Compound & Space group & System & Method & Remark & Result & measured \\
\hline
LaY$_2$LuO$_6$ (lanthanum yttrium lutetium oxide) & Pm & neutral V$_{\mathrm{O}}$ (next to 2 La and 2 Y), 30-atom cell & PBEsol & - & average nearest-neighbor outward relaxation at the defect site 0.013 angstrom; max. displacement of host atoms 0.069 angstrom & - \\
NaLiGe$_2$Si$_2$N$_6$ & Cm & C$_{\mathrm{N}}$ (next to 2 Ge), 16.7% C & PBE & - & total spin magnetic moment of the cell 1 Bohr magnetons; maximum local spin moment 0.415 Bohr magnetons & - \\
Se & P3121 & - & HSE06@PBE & - & computed maximum gap around the Fermi energy 1.011 eV; computed electronic gap between occupied and empty levels 1.011 eV & band gap 1.77 eV (hexagonal) \\
monoclinic AlNbO$_4$ & - & (1 0 0) surface, 5.8 Å film & revPBE & - & E$_{vac}$ − E$_{CBM}$ 3.84 eV & - \\
Ga$_3$AlN$_4$ (gallium aluminum nitride) & P3m1 & (11$\bar{2}$0) surface, 6.4 Å film & MACE-MPA-0 (machine-learned potential) & - & E$_{surf}$ 1.66 J/m² & - \\
Sc3Al2N5 & C2/m & (100) surface, 6.9 Å film & PBE & - & E$_{vac}$ − E$_{CBM}$ 3.03 eV & - \\
Ti3CN2 & P-3m1 & - & PBE & - & average volume per atom 9.8 A^3/atom & - \\
Co & Fm$\bar{3}$m & - & PBEsol & - & lattice constant a 3.465 angstrom; ρ 9.409 g cm⁻³; average nearest-neighbour interatomic distance 2.450 angstrom; closest atom–atom distance 2.450 angstrom & a = 3.554 Å (fcc, powder, in Co-W compact annealed at 800 C, X-ray diffraction), density 8.7 g/cm³ (β, fcc (A1), 291 K) \\
AlSb & P3m1 & neutral Al vacancy, under +1% of biaxial strain in the (0001) plane, 36-atom cell & PBE+D3 & doubtful & total spin magnetic moment of the cell 0.000 Bohr magnetons; maximum local spin moment 0.000 Bohr magnetons & - \\
L12 AuCu3 & Pm-3m & - & LDA & - & E$_f$ -0.02 eV/atom & formation enthalpy -28.45 kJ/mol, or -0.07372 eV/atom (quoted from Orr) \\
CsCl-type RuSi & Pm-3m & (110) surface, 6.1 Å film & LDA & - & E$_{vac}$ − E$_F$ 5.21 eV & - \\
Cu-Al compound Cu$_3$Al$_2$ & C2/m & (0 0 1) surface, 4.3 Å film & EAM (force field) & - & E$_{surf}$ 1.54 J/m² & - \\
Zn$_3$S$_2$Se & P3m1 & (11$\bar{2}$0) surface, 7.7 Å film & PBEsol & - & E$_{vac}$ − E$_{CBM}$ 3.67 eV & - \\
Te & Pm-3m & - & PBE & - & lattice constant a 3.192 angstrom; ρ 6.517 g cm⁻³; average nearest-neighbour interatomic distance 3.192 angstrom; closest atom–atom distance 3.192 angstrom & Te (rhombic (as listed), metallic): density 6.25 g/cm³ \\
Co-Pt-Cu compound CoPtCu & P3m1 & (11$\bar{2}$0) surface, 6.6 Å film & r2SCAN & - & density of electronic states g(E) within roughly 0.2 eV on either side of the Fermi level 0.608 states/eV per atom; spin polarization P close to the Fermi level -41.26 %; maximum local spin moment 2.099 Bohr magnetons & - \\
Cd$_5$S$_4$Se & R3m & (11$\bar{2}$0) surface, 8.3 Å film & PET-OMat-S (machine-learned potential) & - & E$_{surf}$ 0.32 J/m² & - \\
Ag-Cu compound AgCu & P3m1 & (11$\bar{2}$0) surface, 5.5 Å film & PBEsol & - & E$_{vac}$ − E$_F$ 4.35 eV & - \\
LaRhGe$_3$ (lanthanum rhodium germanide) & I4mm & (1 0 0) surface, 8.9 Å film & MACE-MPA-0 (machine-learned potential) & - & E$_{surf}$ 0.93 J/m² & - \\
W$_2$Se$_3$S & Cm & - & r2SCAN+D3(BJ) & - & hole effective mass (harmonic mean over directions) 0.788 m_0 & - \\
CdZnTe$_2$ (cadmium zinc telluride) & P3m1 & Cu$_{\mathrm{Cd}}$ (site 3 of 3), 1 in 9 & PBEsol & - & substitution energy 0.92 eV & - \\
PtGe2 & - & (010) film, about 12 Å thick & PBEsol & - & E$_{vac}$ − E$_F$ 4.62 eV & - \\
Ni-Cu compound NiCu$_5$ & - & film, in (010) orientation,, about 11 Å thick & PBEsol & - & lattice constant a 3.532 angstrom; b-axis length 3.561 angstrom; average nearest-neighbour interatomic distance 2.471 angstrom; height difference Δz between the highest and lowest atoms 8.758 angstrom & - \\
NaMgVO4 & Cmcm & - & CHGNet 0.3.0 (machine-learned potential) & - & arithmetic mean of the Voigt and Reuss shear moduli 33.51 GPa; Hill-averaged Young's modulus 88.59 GPa; maximum zone-centre vibrational frequency of the computational cell 855.1 cm^-1; ν$_H$ 0.322; polycrystalline P-wave velocity 6.423 km/s; transverse wave speed c$_T$ in a polycrystalline solid 3.292 km/s & - \\
Ni2TlS2 & I4/mmm & (100) surface, 7.4 Å film & r2SCAN & doubtful: it includes the strain energy of another functional's geometry & E$_{surf}$ 0.44 J/m² & - \\